Simulation summary

DFT (PBEsol) run on trigonal LiZrSe2 (P-3m1, trigonal) finished: atomic volume = 19 Å^3/atom
DFT (r2SCAN) run on kesterite Cu2CdGeSe4 (I-4, tetragonal) finished: atomic volume = 23 Å^3/atom
r2SCAN+D3(BJ)-ATM run on monoclinic MgVBr4 (P2/m, monoclinic) finished: atomic volume = 26 Å^3/atom
DFT (LDA) run on monoclinic Sn5Ge3Si2 (Cm, monoclinic) finished: atomic volume = 27 Å^3/atom
hybrid DFT (HSE06) run on LaCo2Si2 (Fmmm) finished: atomic volume = 16 Å^3/atom [experiment: LaCo2Si2 (I4/mmm): volume = 16.27 Å³/atom (diffraction)]
DFT (r2SCAN) run on Sn3Ge2Si3 (P3m1) finished: atomic volume = 26 Å^3/atom
r2SCAN+SOC run on δ-WC, -1.5% equibiaxial strain in (11-20) finished: atomic volume = 10 Å^3/atom [experiment: unstrained WC (P-6m2): volume = 10.32 Å³/atom (diffraction)]
PET-OMat-S (machine-learned potential) run on orthorhombic La2Ir2Ag (Immm, orthorhombic) finished: atomic volume = 23 Å^3/atom
hybrid DFT (HSE06) run on rhombohedral SrCO3 (R3m, rhombohedral) finished: atomic volume = 13 Å^3/atom [experiment: SrCO3 (Pnma): volume = 12.95 Å³/atom (diffraction)]
DFT (r2SCAN) run on hexagonal NaCaAt3 (P6_3/mmc, hexagonal) finished: atomic volume = 49 Å^3/atom
rev-vdW-DF2 run on hexagonal HfMoSe2Te2 (P-6m2, hexagonal) finished: atomic volume = 25 Å^3/atom
MACE-MPA-0 (machine-learned potential) run on monoclinic Sr2ThAg2S5 (C2/m, monoclinic) finished: atomic volume = 25 Å^3/atom
r2SCAN+D3(BJ) run on Ca4SiGeO8 (F222) finished: atomic volume = 13 Å^3/atom
DFT (LDA) run on tetragonal RuO4 (I-42m, tetragonal) finished: atomic volume = 13 Å^3/atom
DFT (PBEsol) run on CuInSe2 (P-4m2), +3% biaxial strain in the (001) plane finished: atomic volume = 25 Å^3/atom [experiment: unstrained CuInSe2 (I-42d): volume = 24.24 Å³/atom (diffraction)]
BEEF-vdW run on SrPbCu2Sb2 (P-3m1) finished: atomic volume = 27 Å^3/atom
DFT (r2SCAN) run on tetragonal LiZn2GaS4 (I-42m, tetragonal), 5 GPa finished: atomic volume = 18 Å^3/atom
rVV10 run on trigonal NbSn3S8 (P-3m1, trigonal), 1 GPa finished: atomic volume = 23 Å^3/atom
r2SCAN+rVV10 run on MoS2 (R-3m) finished: atomic volume = 18 Å^3/atom [experiment: MoS2 (R3m): volume = 17.68 Å³/atom (diffraction)]
DFT (LDA) run on tetragonal Tl2CdGeS4 (I-42m, tetragonal) finished: atomic volume = 23 Å^3/atom
optB86b-vdW run on D023 Pd3In finished: atomic volume = 16 Å^3/atom
DFT (PBEsol) run on trigonal Ga3AlP2As2 (P3m1, trigonal), uniaxially strained by +2.4% along [1-100] finished: atomic volume = 22 Å^3/atom
PET-OMAD-S (machine-learned potential) run on CuAlTe2 (P-4m2) finished: atomic volume = 27 Å^3/atom
DFT (LDA) run on monoclinic TiTe2S (P2_1/m, monoclinic) finished: atomic volume = 22 Å^3/atom